Within DFT-r2SCAN, lanthanum copper rhodium oxide (La$_{2}$CuRhO$_{6}$) in P2$_{1}$/c is found to have a largest atomic moment of 0.79 μB, a magnetisation of 0.19 T, a size of the spin polarisation at Fermi level of 100 % and a lead of parallel spins over the best other order of 28 meV per magnetic atom.

K$_{2}$ReF$_{6}$ (potassium hexafluororhenate(IV)) in Fm$\bar{3}$m was studied in DFT-PBE, where its largest atomic moment equals 1.44 μB, its magnetisation equals 0.00 T and its lead of parallel spins over the best other order equals -1 meV per magnetic atom.

In experiments on CoGeO3 (C2/c), the ordered moment is 4.39 μB (single crystal, for Co, 3 K, single-crystal neutron diffraction). CoGeO3 in Fdd2 was studied in r²SCAN+U (remark: the magnetic order is undecided), where its largest atomic moment equals 2.61 μB, its magnetisation equals 0.66 T and its lead of parallel spins over the best other order equals 0.0 meV per magnetic atom.

Within DFT-r2SCAN, Mn4Co2Ga2B in I4/mmm is found to have a largest atomic moment of 2.99 μB, a magnetisation of 1.55 T, a size of the spin polarisation at Fermi level of 0.0 % and a lead of parallel spins over the best other order of 102.6 meV per magnetic atom.

Within DFT-PBE, manganese iron ruthenium arsenide (Mn$_{3}$Fe$_{2}$RuAs$_{3}$) in Amm2 is found to have a largest atomic moment of 3.17 μB, a magnetisation of 1.21 T, a size of the spin polarisation at Fermi level of 47 % and a lead of parallel spins over the best other order of 67 meV per magnetic atom.

FeMnSrO₄ in Cc was studied in DFT-r2SCAN, where its largest atomic moment equals 3.48 μB, its magnetisation equals 0.12 T and its lead of parallel spins over the best other order equals -301 meV per magnetic atom.

Experiment gives FeCl3 (rhombohedral) an ordered moment of 4.3 μB (for Fe, neutron diffraction). Within r²SCAN+U+rVV10, FeCl$_{3}$ (ferric chloride) in Immm is found to have a largest atomic moment of 4.02 μB, a magnetisation of 0.00 T and a lead of parallel spins over the best other order of -114 meV per magnetic atom.

manganese silicide (Mn$_{3}$Si$_{2}$) in I4/mmm was studied in DFT-r2SCAN, where its largest atomic moment equals 4.02 μB, its magnetisation equals 1.42 T, its size of the spin polarisation at Fermi level equals 11 % and its lead of parallel spins over the best other order equals 41.3 meV per magnetic atom.

Rb2NiO3 in C2/c was studied in r²SCAN+U, where its largest atomic moment equals 1.22 μB, its magnetisation equals 0.00 T and its lead of parallel spins over the best other order equals -37 meV per magnetic atom.

KFe3O6 in P6322 was studied in r²SCAN+U (remark: the magnetic order is undecided), where its largest atomic moment equals 3.97 μB, its magnetisation equals 0.00 T and its lead of parallel spins over the best other order equals -28.8 meV per magnetic atom.

chromium vanadium oxide (Cr$_{2}$VO$_{6}$) in Fdd2 was studied in r²SCAN+U, where its largest atomic moment equals 2.11 μB, its magnetisation equals 0.67 T, its size of the spin polarisation at Fermi level equals 100 % and its lead of parallel spins over the best other order equals 17 meV per magnetic atom.

Within DFT-PBE, potassium chromium fluoride (K$_{4}$Cr$_{3}$F$_{12}$) in P4/mmm is found to have a largest atomic moment of 2.90 μB, a magnetisation of 0.41 T, a size of the spin polarisation at Fermi level of 100 % and a lead of parallel spins over the best other order of 16 meV per magnetic atom.